{"compound": "TiCo4Al", "space_group": "F-43m", "method": "DFT-r2SCAN", "cell length a [angstrom]": 6.530, "mass density [g/cm3]": 7.410, "average nearest-neighbour interatomic distance [angstrom]": 2.430}
{"compound": "ScInN2", "space_group": "C2/m", "system": "-1.2% [001] uniaxial strain", "method": "DFT-PBE", "cell length a [angstrom]": 10.85, "lattice parameter b [angstrom]": 3.282, "unit-cell edge length c [angstrom]": 5.572, "mass density [g/cm3]": 6.371, "average nearest-neighbour interatomic distance [angstrom]": 2.273, "smallest first-neighbour distance of scandium [angstrom]": 2.255}
{"compound": "TaW3Si8", "space_group": "I4/mmm", "system": "+2% [001] uniaxial strain", "method": "DFT-PBE", "cell length a [angstrom]": 4.566, "unit-cell edge length c [angstrom]": 16.22, "mass density [g/cm3]": 9.399, "average nearest-neighbour interatomic distance [angstrom]": 2.650, "smallest first-neighbour distance of tantalum [angstrom]": 2.656, "distance from Ta to its farthest first-shell neighbor [angstrom]": 2.716}
{"compound": "Ti2NbMoN4", "space_group": "P3m1", "system": "+1% [1-100] uniaxial strain", "method": "DFT-PBE", "cell length a [angstrom]": 2.917, "unit-cell edge length c [angstrom]": 11.17, "mass density [g/cm3]": 6.921, "average nearest-neighbour interatomic distance [angstrom]": 2.153, "smallest first-neighbour distance of molybdenum [angstrom]": 2.150, "distance from Mo to its farthest first-shell neighbor [angstrom]": 2.173}
{"compound": "R8 Si", "space_group": "R-3", "system": "+2% biaxial strain in the (0001) plane", "method": "DFT-PBE", "cell length a [angstrom]": 9.629, "unit-cell edge length c [angstrom]": 5.603, "mass density [g/cm3]": 2.488, "average nearest-neighbour interatomic distance [angstrom]": 2.382, "smallest first-neighbour distance of silicon [angstrom]": 2.370, "distance from Si to its farthest first-shell neighbor [angstrom]": 2.430, "experiment": "unstrained Si (cubic, Fd-3m): density 2.33 g/cm³ (298 K)"}
{"compound": "NaLiAl2O4", "space_group": "C2221", "method": "DFT-PBEsol", "cell length a [angstrom]": 7.229, "lattice parameter b [angstrom]": 7.680, "unit-cell edge length c [angstrom]": 6.676, "mass density [g/cm3]": 2.650, "average nearest-neighbour interatomic distance [angstrom]": 1.849}
{"compound": "Pb3HfNb2O9", "space_group": "P4/mmm", "system": "at 10 GPa", "method": "DFT-PBE", "cell length a [angstrom]": 4.034, "unit-cell edge length c [angstrom]": 12.13, "mass density [g/cm3]": 9.508, "average nearest-neighbour interatomic distance [angstrom]": 2.177, "Nb-site bond length averaged over the 6 nearest neighbours [angstrom]": 2.013}
{"compound": "Ge3Si3N8", "space_group": "Pm", "system": "-2% equibiaxial strain in (010)", "method": "DFT-PBEsol", "cell length a [angstrom]": 7.662, "lattice parameter b [angstrom]": 3.024, "unit-cell edge length c [angstrom]": 7.672, "mass density [g/cm3]": 4.450, "average nearest-neighbour interatomic distance [angstrom]": 1.746, "smallest first-neighbour distance of nitrogen [angstrom]": 1.708}
{"compound": "In2PAs", "space_group": "P-4m2", "method": "DFT-PBEsol", "cell length a [angstrom]": 4.231, "unit-cell edge length c [angstrom]": 5.987, "mass density [g/cm3]": 5.199, "average nearest-neighbour interatomic distance [angstrom]": 2.577}
{"compound": "CdTiPAs", "space_group": "R3m", "method": "DFT-PBEsol", "cell length a [angstrom]": 4.197, "unit-cell edge length c [angstrom]": 18.94, "mass density [g/cm3]": 4.591, "average nearest-neighbour interatomic distance [angstrom]": 2.389, "smallest first-neighbour distance of arsenic [angstrom]": 2.510, "distance from As to its farthest first-shell neighbor [angstrom]": 2.714}
{"compound": "Sr2SnS4", "space_group": "Ama2", "system": "-2% [100] uniaxial strain", "method": "DFT-r2SCAN", "cell length a [angstrom]": 9.847, "lattice parameter b [angstrom]": 10.52, "unit-cell edge length c [angstrom]": 7.351, "mass density [g/cm3]": 3.683, "average nearest-neighbour interatomic distance [angstrom]": 2.545, "smallest first-neighbour distance of sulfur [angstrom]": 2.394, "experiment": "Sr2SnS4 (Ama2): a = 9.977, b = 10.311, c = 7.243 Å (powder X-ray diffraction, on the paper's own axes); unstrained Sr2SnS4 (orthorhombic): density 3.66 g/cm³ (alternative orthorhombic cell, X-ray density)"}
{"compound": "InGaAs2", "space_group": "P3m1", "system": "+1.5% biaxial strain in the (11-20) plane", "method": "DFT-PBE", "cell length a [angstrom]": 4.248, "unit-cell edge length c [angstrom]": 14.11, "mass density [g/cm3]": 5.097, "average nearest-neighbour interatomic distance [angstrom]": 2.577, "smallest first-neighbour distance of arsenic [angstrom]": 2.530, "distance from As to its farthest first-shell neighbor [angstrom]": 2.707}
{"compound": "Ta3NbC4", "space_group": "Cmmm", "system": "-1% uniaxial strain along [010]", "method": "DFT-PBE", "cell length a [angstrom]": 6.347, "lattice parameter b [angstrom]": 8.859, "unit-cell edge length c [angstrom]": 3.175, "mass density [g/cm3]": 12.72, "average nearest-neighbour interatomic distance [angstrom]": 2.213, "smallest first-neighbour distance of carbon [angstrom]": 2.206}
{"compound": "Y2ScIn3N6", "space_group": "C2", "system": "+1.6% [001] uniaxial strain", "method": "DFT-r2SCAN", "cell length a [angstrom]": 5.829, "lattice parameter b [angstrom]": 9.882, "unit-cell edge length c [angstrom]": 5.915, "mass density [g/cm3]": 6.786, "average nearest-neighbour interatomic distance [angstrom]": 2.313, "smallest first-neighbour distance of nitrogen [angstrom]": 2.280}
{"compound": "WSeTe", "space_group": "P63mc", "system": "+2% [11-20] uniaxial strain", "method": "PBE+D3(BJ)", "cell length a [angstrom]": 3.396, "unit-cell edge length c [angstrom]": 13.19, "mass density [g/cm3]": 9.730, "average nearest-neighbour interatomic distance [angstrom]": 2.599, "smallest first-neighbour distance of selenium [angstrom]": 2.542, "distance from Se to its farthest first-shell neighbor [angstrom]": 2.556}
{"compound": "calcite-type VBO3", "space_group": "R-3c", "system": "-0.5% biaxial strain in the (0001) plane", "method": "DFT-PBE", "cell length a [angstrom]": 4.614, "unit-cell edge length c [angstrom]": 14.75, "mass density [g/cm3]": 4.021, "average nearest-neighbour interatomic distance [angstrom]": 1.515, "smallest first-neighbour distance of boron [angstrom]": 1.385, "distance from B to its farthest first-shell neighbor [angstrom]": 1.385, "experiment": "unstrained VBO3 (R-3c): a = 4.573, c = 14.32 Å (diffraction)"}